DFT results

formula & space group & system & theory & remark & result & lab value \\
\hline
ZrMnGe & P-62m & spins parallel & LDA & doubtful: it relaxed to a cell whose proportions differ from the given one's by over 8% & volume 14.9 Å³ per atom & - \\
InAu$_3$ & I4/mmm & - & BLYP & - & density of states N(E) averaged over approximately E$_F$ ± 0.2 eV 0.317 states/eV per atom; average band velocity magnitude at E$_F$ 11.25 10⁵ m/s & - \\
Ba3SiS4O & R3m & at 1.5 GPa & PBEsol & - & calculated band gap 2.72 eV & - \\
Zn$_4$RbAs$_3$ & P4/mmm & - & HSE06 & - & theoretical density 5.187 g/cc; avg. NN distance r$_{NN}$ 2.671 angstrom; length of lattice vector a 4.180 angstrom; lattice parameter c 10.47 angstrom; average distance from the Rb site to its 20 nearest neighbors 3.975 angstrom & a = 4.171, c = 10.355 Å (200 K, diffraction) \\
SnBa$_6$O$_8$ & Fm-3m & +1.5% biaxial strain in the (001) plane & PBEsol & - & average in-plane normal stress (+ tensile, − compressive) 2.132 GPa & - \\
ordered In$_{0.125}$Ga$_{0.625}$Al$_{0.25}$As & C2 & at 4.5 GPa & r²SCAN & - & hole conductivity effective mass (directional harmonic mean) 0.185 m_0 & - \\
Pd8Se7S & P1 & - & r²SCAN & - & maximum first-shell bond length around palladium 2.489 angstrom & - \\
SnHgCu$_2$Se$_2$S$_2$ & Fmm2 & -1.6% biaxial strain in the (001) plane & r²SCAN & - & volume 22.7 Å³ per atom & - \\
AlCuRbF$_6$ & P312 & - & rev-vdW-DF2 & doubtful: the average over energy may be far from the value at the Fermi level itself, and can even change the other way & density of states N(E) averaged over approximately E$_F$ ± 0.2 eV 0.582 states/eV per atom & - \\
ZnNi$_4$Sc & F-43m & - & MACE-MPA-0 (machine-learned potential) & - & Hill-averaged shear modulus G$_H$ 60.36 GPa; E$_{VRH}$ 158.4 GPa; c$_{11}$ 203.9 GPa; c$_{12}$ 108.7 GPa; c$_{44}$ 70.76 GPa; isotropic Poisson ratio (VRH) 0.312 & - \\
B$_2$SbAs & Cm & - & r²SCAN & - & volume 15.9 Å³ per atom & - \\
VCr$_2$CdO$_6$ & R3 & +2% uniaxial strain along [11-20] & MACE-MPA-0 (machine-learned potential) & - & volume 11.2 Å³ per atom & - \\